{"formula": "orthorhombic SiO2", "sg": "Fddd", "case": "uniaxial ε_[001] = +3.6%, ε_⊥ = 0", "xc": "HSE06@PBE", "computed min. direct gap [eV]": 7.273, "lab value": "unstrained SiO2 (P42/mnm): optical gap 8.75 eV (single crystal, 290 K, optical absorption threshold)"}
{"formula": "AgCu5Sn2", "sg": "Pm", "case": "+2% biaxial strain in the (010) plane", "xc": "PBEsol", "a [angstrom]": 4.967, "length of lattice vector b [angstrom]": 4.255, "lattice parameter c [angstrom]": 5.644, "ρ [g/cm³]": 9.232, "average nearest-neighbor distance [angstrom]": 2.640, "shortest Ag–neighbor distance in the first coordination shell [angstrom]": 2.677}
{"formula": "trigonal Hg2PBr", "sg": "P3m1", "xc": "PBE", "volume [Å³/atom]": 27.2}
{"formula": "TlCrO2F2", "sg": "P21/m", "xc": "PBE+U", "enthalpy of formation [eV/atom]": -1.99}